DFT results

* tetragonal SnPd4CaP2 [#123]: r²SCAN volume per atom 18 Å³ per atom
* SrYCu2 [P4/mmm]: r²SCAN volume per atom 24 Å³ per atom
* orthorhombic AgPd3La4 [#25]: r²SCAN volume per atom 26 Å³ per atom
* NiCu2Zn [C2/m]: r²SCAN volume per atom 12 Å³ per atom [experiment: NiCu2Zn (P4/mmm): volume = 12.01 Å³/atom (diffraction)]